First-principles data

## Hf3Mo2C3N2 (I4/mmm)
HSE06 results
cell volume per atom: 11.2 Å³ per atom

## Y2Pd2O5 (P42/m)
PET-OMat-S (machine-learned potential) results
wavenumber of the lowest-lying optical phonon at the Brillouin zone centre (negative if imaginary): 98.83 1/cm

## InGeTe2 (R-3m)
r2SCAN results
unit-cell parameter a: 4.301 angstrom
c lattice constant: 21.24 angstrom
mass per unit volume: 6.482 g/cm^3
mean nearest-neighbor separation: 3.026 angstrom

## MgBeSi2As4 (I-4), (001) plane strained biaxially by -3%, remaining dimensions unchanged
LDA results
computed lowest direct bandgap: 0.924 eV

## Ti2VAu (Ama2)
r2SCAN results
enthalpy of formation: -0.30 eV per atom

## ordered In2.5Al0.5N2P (P3m1), uniaxial strain ∥ [11-20]: -2%
r2SCAN results
avg. transverse strain ε_T: 0.671 %

## Sn2Cd3S3Se2 (Imm2)
HSE06 results
mass per unit volume: 4.549 g/cm^3
mean nearest-neighbor separation: 2.648 angstrom
unit-cell parameter a: 4.325 angstrom
b-axis length: 4.399 angstrom
c lattice constant: 31.80 angstrom
mean bond length between the Sn site and its 4 nearest neighbours: 2.821 angstrom

## Sr2CoPd3Ga4 (P-4m2)
LDA results
remark: doubtful: it includes the strain energy of another functional's geometry
enthalpy of formation: -0.58 eV per atom

## C7H6P2 (P21)
HSE06+D3 results
mass per unit volume: 1.366 g/cm^3
mean nearest-neighbor separation: 1.209 angstrom
unit-cell parameter a: 8.205 angstrom
b-axis length: 5.959 angstrom
c lattice constant: 8.450 angstrom
conventional unit-cell parameter β: 116.5 deg

## AuCo5Sn6 (P-3m1)
PET-OMat-S (machine-learned potential) results
remark: without LO-TO splitting
highest phonon wavenumber at q = 0 (without LO–TO splitting): 208 1/cm

## KIn3I4 (Cmmm)
HSE06 results
cell volume per atom: 44.2 Å³ per atom

## TiRh2Al5 (Cm)
PBEsol results
enthalpy of formation: -0.53 eV per atom

## ordered Cs0.5Rb0.5Li2As (Pmm2)
MACE-MPA-0 (machine-learned potential) results
bulk modulus B_0: 18 GPa

## C20H14N2 (P-1), at 3 GPa
HSE06+D3 results
cell volume per atom: 7.9 Å³ per atom
experimental value: C20H14N2 (P-1) at ambient pressure: volume 9.28 Å³/atom (296 K, diffraction)

## Sn4BiAs2 (P1)
r2SCAN results
remark: doubtful: it includes the strain energy of another functional's geometry
enthalpy of formation: 0.04 eV per atom

## Cu2VTe3Se (Cm)
OFR2 results
remark: doubtful: it includes the strain energy of another functional's geometry
enthalpy of formation: -0.24 eV per atom

## BiSb3S3 (R-3m), biaxially strained by +2% in the (0001) plane
r²SCAN+D3(BJ) results
cell volume per atom: 27.2 Å³ per atom

## Mg2ZrCu (Cmcm)
r2SCAN results
enthalpy of formation: -0.01 eV per atom

## Mo4Au3O12 (Im-3), (001) plane strained biaxially by +2%, remaining dimensions unchanged
SOGGA results
density of states N(E) averaged over approximately E_F ± 0.4 eV: 0.301 states/eV per atom

## Zr2CrRh (Cmmm)
r2SCAN results
cell volume per atom: 17.6 Å³ per atom

## HfGeO4 (I-4m2), with the lattice vectors of TiGeO4
HSE06 results
computed band gap: 5.83 eV

## GdC2 (C2/c)
HSE12s results
magnetic moment: 2.36 μB per atom

## PuRh2Si2 (I4/mmm)
rVV10 results
remark: not the ground state
magnetic moment: 1.07 μB per atom

## CoNi5Cu4 (P4/mmm)
MS1 results
remark: doubtful
spin polarization near the Fermi level: -51.56 %